1. hexagonal manganese iron cobalt germanide (Mn₃FeCoGe₃) (space group P6₃22, hexagonal): r2SCAN density of states within about 0.4 eV of the Fermi energy 0.537 states/eV per atom, near-E_F spin polarization -42.44 %, max. atomic spin moment m_s 3.380 Bohr magnetons
2. cubic zirconium zinc nitride (Zr₃Zn₃N) (space group Fd3̄m, cubic), Al dopant on a Zn site (AlZn) (12-fold site), 1/12 substitution: r2SCAN density of states within about 0.4 eV of the Fermi energy 0.595 states/eV per atom
3. orthorhombic HfAu₄ intermetallic (space group Fmmm, orthorhombic): PBEsol (remark: doubtful: it relaxed to a cell whose proportions differ from the given one's by over 8%) density of states within about 0.4 eV of the Fermi energy 0.400 states/eV per atom
4. trigonal titanium cobalt germanide (TiCoGe) (space group P31m, trigonal), Bi dopant on a Co site (BiCo), 1/9 substitution: HSE06 (remark: doubtful: it relaxed to a cell whose proportions differ from the given one's by over 8%) density of states within about 0.4 eV of the Fermi energy 0.336 states/eV per atom, near-E_F spin polarization 34.38 %, total spin magnetic moment of the cell 13.82 Bohr magnetons, max. atomic spin moment m_s 1.797 Bohr magnetons
5. Ba2SrTaO6 (space group P21/c), K substituting for Sr, 1 in 4: r2SCAN+SOC density of states within about 0.4 eV of the Fermi energy 1.051 states/eV per atom
6. tetragonal hafnium iron phosphide (Hf₄FeP) (space group P4/mcc, tetragonal), Cl dopant on a P site (ClP), 1/4 substitution: r2SCAN density of states within about 0.4 eV of the Fermi energy 0.847 states/eV per atom
7. monoclinic Ga₂Al₄N₅As (space group Cm, monoclinic), neutral Al antisite on the Ga site (AlGa) (next to 4 N), simulation box of 24 atoms: PBEsol density of states within about 0.4 eV of the Fermi energy 0.049 states/eV per atom
8. hexagonal MnFeP (space group P6̄2m, hexagonal): PBEsol density of states within about 0.4 eV of the Fermi energy 0.769 states/eV per atom, near-E_F spin polarization -26.11 %, max. atomic spin moment m_s 2.759 Bohr magnetons [expt.: MnFeP (Pnma): ordered moment 2.6 μB (for Mn)]
9. cubic calcium vanadium oxide (Ca₆VO₈) (space group Fm3̄m, cubic): rev-vdW-DF2+U (remark: doubtful: the average over energy may be far from the value at the Fermi level itself, and can even change the other way) density of states within about 0.4 eV of the Fermi energy 0.268 states/eV per atom
10. tetragonal magnesium vanadium iron oxide (Mg₆VFeO₈) (space group P4/mmm, tetragonal): LDA density of states within about 0.4 eV of the Fermi energy 0.295 states/eV per atom, near-E_F spin polarization -14.82 %, max. atomic spin moment m_s 3.301 Bohr magnetons
11. triclinic AgCu₁₉ intermetallic (space group P1̄, triclinic): HSEsol density of states within about 0.4 eV of the Fermi energy 0.222 states/eV per atom
12. BiRu2AlO6 (space group R3), In substituting for Al, 1 in 4: MS0 density of states within about 0.4 eV of the Fermi energy 0.294 states/eV per atom, near-E_F spin polarization -47.21 %, total spin magnetic moment of the cell 7.998 Bohr magnetons, max. atomic spin moment m_s 0.984 Bohr magnetons
13. monoclinic Fe₂Pt₃Ni₄ intermetallic (space group C2/m, monoclinic): r2SCAN density of states within about 0.4 eV of the Fermi energy 0.751 states/eV per atom, near-E_F spin polarization -63.54 %, G_H 75.60 GPa, aggregate Young's modulus Y (VRH) 203.0 GPa, max. atomic spin moment m_s 3.284 Bohr magnetons, Poisson's ratio (Hill) 0.343
14. trigonal Sr₆AgCu intermetallic (space group P3̄1c, trigonal), Pd dopant on an Ag site (PdAg), 1/4 substitution: PBEsol density of states within about 0.4 eV of the Fermi energy 0.904 states/eV per atom
15. tetragonal V₂CrMn intermetallic (space group P4/mmm, tetragonal), Mo dopant on a Cr site (Mo_{Cr}), 1/8 substitution: PBEsol density of states within about 0.4 eV of the Fermi energy 0.639 states/eV per atom
16. cubic magnesium vanadium oxide (Mg₂VO₄) (space group Fd3̄m, cubic): LDA density of states within about 0.4 eV of the Fermi energy 0.363 states/eV per atom, near-E_F spin polarization 99.57 %, max. atomic spin moment m_s 1.040 Bohr magnetons
17. trigonal ZrPtSe₂Te₂ (space group P3̄m1, trigonal), neutral Se antisite on the Te site (SeTe), simulation box of 24 atoms: HISS density of states within about 0.4 eV of the Fermi energy 0.147 states/eV per atom
18. tetragonal Ru₂CuAl₃ intermetallic (space group P4/mmm, tetragonal), neutral O interstitial (Oᵢ), simulation box of 24 atoms: PBEsol (remark: doubtful) density of states within about 0.4 eV of the Fermi energy 0.362 states/eV per atom
19. orthorhombic Y₂Au₃Zn₄Al intermetallic (space group C222, orthorhombic): HISS density of states within about 0.4 eV of the Fermi energy 0.374 states/eV per atom
20. D022 TaPd3 (space group I4/mmm), V substituting for Pd (site 1 of 2), 1 in 27: TASK density of states within about 0.4 eV of the Fermi energy 0.391 states/eV per atom, near-E_F spin polarization 11.28 %, total spin magnetic moment of the cell 4.375 Bohr magnetons, max. atomic spin moment m_s 2.636 Bohr magnetons
21. NiAs-type CoSb (space group P63/mmc), (11-20) surface, 9.6 Å film: HSE06 density of states within about 0.4 eV of the Fermi energy 0.484 states/eV per atom
22. tetragonal Ba₄Ca₅ intermetallic (space group I4/mmm, tetragonal), La dopant on a Ba site (LaBa), 1/12 substitution: PBEsol density of states within about 0.4 eV of the Fermi energy 1.550 states/eV per atom
23. orthorhombic Pd₆Au₅Al intermetallic (space group Immm, orthorhombic), neutral Pd vacancy (VPd) (next to 1 Al, 7 Au and 5 Pd), simulation box of 24 atoms: r2SCAN+SOC density of states within about 0.4 eV of the Fermi energy 0.372 states/eV per atom
24. monoclinic Ba₃Pd₇Ag₂ intermetallic (space group C2/m, monoclinic), Zn dopant on an Ag site (ZnAg), 1/6 substitution: HSE06 density of states within about 0.4 eV of the Fermi energy 0.190 states/eV per atom
25. monoclinic hafnium tantalum vanadium carbide (Hf₂Ta₃VC₆) (space group C2/m, monoclinic), neutral B interstitial (Bᵢ), simulation box of 36 atoms: SOGGA density of states within about 0.4 eV of the Fermi energy 0.291 states/eV per atom
26. tetragonal TiNb₂Mo₅ intermetallic (space group I4/mmm, tetragonal), Cr dopant on a Mo site (CrMo) (next to 2 Mo, 4 Nb and 2 Ti), with 20% chromium: r2SCAN+SOC density of states within about 0.4 eV of the Fermi energy 0.884 states/eV per atom
27. A15 AlV3, Bi dopant on an Al site, site fraction 1/8: r2SCAN density of states within about 0.4 eV of the Fermi energy 1.166 states/eV per atom, near-E_F spin polarization -17.73 %, max. atomic spin moment m_s 0.538 Bohr magnetons
28. orthorhombic ordered Sn₀.₃Ge₀.₇ (space group Imm2, orthorhombic), neutral Ge vacancy (VGe) (site 3 of 7), simulation box of 30 atoms: HSE06 density of states within about 0.4 eV of the Fermi energy 0.180 states/eV per atom
29. orthorhombic VPt₅Ni₆ intermetallic (space group Immm, orthorhombic): TM density of states within about 0.4 eV of the Fermi energy 1.348 states/eV per atom
30. tetragonal ordered W₁.₅Mo₁.₅Pt (space group P4mm, tetragonal), Ti dopant on a W site (TiW) (next to 2 Mo, 4 Pt and 6 W), 1/12 substitution: r2SCAN density of states within about 0.4 eV of the Fermi energy 0.803 states/eV per atom
31. monoclinic Pt₃TeS₂Se₃ (space group Cm, monoclinic), neutral S vacancy (VS) (site 2 of 2), simulation box of 27 atoms: rev-vdW-DF2 density of states within about 0.4 eV of the Fermi energy 0.297 states/eV per atom
32. B2 CoGa, Sn dopant on a Co site (SnCo), 1/16 substitution: r2SCAN density of states within about 0.4 eV of the Fermi energy 0.416 states/eV per atom, near-E_F spin polarization 3.36 %, total spin magnetic moment of the cell 9.766 Bohr magnetons, max. atomic spin moment m_s 0.861 Bohr magnetons